Te_S (site 1 of 4) in Ga5Al3Se4S4 (P3m1, #156) (1 in 12) was studied in r2SCAN0, where its calculated largest energy gap near the Fermi level equals 2.435 eV and its calculated energy separation between the highest filled and lowest empty states equals 2.435 eV.

Within B1WC, Cu2CdSnTe4 (I-42m, #121) (remark: doubtful) is found to have a calculated largest energy gap near the Fermi level of 0.644 eV.

Within HISS, Y_La in Ba2LaRuO6 (R-3, #148) (1 in 4) (remark: not the ground state) is found to have a calculated largest energy gap near the Fermi level of 3.117 eV, a calculated energy separation between the highest filled and lowest empty states of 3.117 eV, a total spin magnetic moment of the cell of 12 μ_B and a maximum site-projected spin moment of 2.016 μ_B.

LiTl2GaF6 (P-3m1, #164) was studied in B3PW91, where its calculated largest energy gap near the Fermi level equals 6.590 eV and its calculated energy separation between the highest filled and lowest empty states equals 6.590 eV.

Within HSE06, O_N (next to 2 In, 3 Sc and 1 Y) in Y3Sc2InN6 (Cm, #8) (1 in 12) is found to have a calculated largest energy gap near the Fermi level of 1.554 eV and a calculated energy separation between the highest filled and lowest empty states of 0.000 eV.

rock salt lead(II) selenide (Fm-3m, #225) was studied in WC, where its calculated largest energy gap near the Fermi level equals 0.280 eV and its calculated energy separation between the highest filled and lowest empty states equals 0.280 eV. As measured, it has a band gap of 0.27 eV (halite).

Within HSE06, Pb_Ni^{×} in Na2NiPbO4 (P2/m, #10) (32-atom cell) is found to have a calculated largest energy gap near the Fermi level of 1.034 eV, a calculated energy separation between the highest filled and lowest empty states of 1.034 eV, a total spin magnetic moment of the cell of 6 μ_B and a maximum site-projected spin moment of 1.740 μ_B.

Within HSE06, Vac_As^{×} (site 2 of 6) in InGaAl4As6 (Cm, #8) (36-atom cell) is found to have a calculated largest energy gap near the Fermi level of 0.775 eV and a calculated energy separation between the highest filled and lowest empty states of 0.000 eV.

Within HSE06, Nb_La in rhombohedral lanthanum gallium oxide (R-3c, #167) (1 in 6) is found to have a calculated largest energy gap near the Fermi level of 2.616 eV, a calculated energy separation between the highest filled and lowest empty states of 1.895 eV, a total spin magnetic moment of the cell of 2 μ_B and a maximum site-projected spin moment of 1.227 μ_B. Measurements on undoped LaGaO3 (Pnma) find a band gap of 4.4 eV.

H2MoO3Cl2 (Pmn21, #31) was studied in HSE06, where its calculated largest energy gap near the Fermi level equals 3.390 eV and its calculated energy separation between the highest filled and lowest empty states equals 3.390 eV.

Within HSE06, BaBiSe3 (P-1) is found to have a calculated largest energy gap near the Fermi level of 1.483 eV and a calculated energy separation between the highest filled and lowest empty states of 1.483 eV. In the lab, BaBiSe3 (orthorhombic BaBiSe3 type, P212121) shows a band gap of 0.9 eV (powder, 300 K, diffuse reflectance).

Bi_S (site 2 of 3) in HgZn3S4 (Pmn21, #31) (1 in 16) was studied in HSE06, where its calculated largest energy gap near the Fermi level equals 0.686 eV, its calculated energy separation between the highest filled and lowest empty states equals 0.686 eV, its total spin magnetic moment of the cell equals 1 μ_B and its maximum site-projected spin moment equals 0.249 μ_B.

Within B3LYP, As_P (site 2 of 2) in lithium titanium pyrophosphate (LiTiP2O7) (P21, #4) (1 in 8) (remark: doubtful) is found to have a calculated largest energy gap near the Fermi level of 2.181 eV.

Within B3LYP, rubidium pentafluoroantimonate(III) (Rb2SbF5) (Cmcm, #63) is found to have a calculated largest energy gap near the Fermi level of 6.462 eV and a calculated energy separation between the highest filled and lowest empty states of 6.462 eV.

Te_S (site 1 of 3) in 6H-zinc(II) sulfide (P63mc, #186) (1 in 24) was studied in PBE0, where its calculated largest energy gap near the Fermi level equals 3.430 eV and its calculated energy separation between the highest filled and lowest empty states equals 3.430 eV. When undoped ZnS (6H, P63mc) is measured, the band gap is 3.84 eV.

Within r2SCAN, Ca6S5 (C2/m, #12) is found to have a calculated largest energy gap near the Fermi level of 2.196 eV and a calculated energy separation between the highest filled and lowest empty states of 0.494 eV.

Vac_Mg^{×} in MgPbSnS3 (P3m1, #156) (24-atom cell) was studied in r2SCAN+SOC, where its calculated largest energy gap near the Fermi level equals 0.680 eV and its calculated energy separation between the highest filled and lowest empty states equals 0.680 eV.

Within HSE06+D3(BJ), Vac_S^{×} (site 1 of 3) in TiPtS3Se (Cm, #8) (36-atom cell) is found to have a calculated largest energy gap near the Fermi level of 0.844 eV and a calculated energy separation between the highest filled and lowest empty states of 0.844 eV.

Within r2SCAN, Pb_Ge in stannite-type Cu2ZnGeTe4 (1 in 4) is found to have a calculated largest energy gap near the Fermi level of 0.253 eV and a calculated energy separation between the highest filled and lowest empty states of 0.000 eV.

Within HISS+SOC, skutterudite IrP3 (Im-3) is found to have a calculated largest energy gap near the Fermi level of 1.018 eV and a calculated energy separation between the highest filled and lowest empty states of 1.018 eV.

A neutral Bi vacancy (site 2 of 2) in TiBi2FeO6 (R3) (30-atom cell) was studied in LDA, where its calculated largest energy gap near the Fermi level equals 0.558 eV and its calculated energy separation between the highest filled and lowest empty states equals 0.558 eV.

Cl_F (site 1 of 3) in BaBOF3 (P21/c, #14) (1 in 24) was studied in PBEsol, where its calculated largest energy gap near the Fermi level equals 6.799 eV and its calculated energy separation between the highest filled and lowest empty states equals 6.799 eV.

delafossite CuGaO2 (R-3m) was studied in vdW-DF3-opt2, where its calculated largest energy gap near the Fermi level equals 0.960 eV and its calculated energy separation between the highest filled and lowest empty states equals 0.960 eV. Measurements on it find a band gap of 2.55 eV (powder, optical absorption).

Within PBEsol, Vac_Sc^{×} (site 2 of 2) in YSc4N5 (C2/m, #12) (30-atom cell) (remark: doubtful: the moment doesn't fit the electron count, so bands are partly filled on this k-mesh) is found to have a calculated largest energy gap near the Fermi level of 0.441 eV and a calculated energy separation between the highest filled and lowest empty states of 0.000 eV.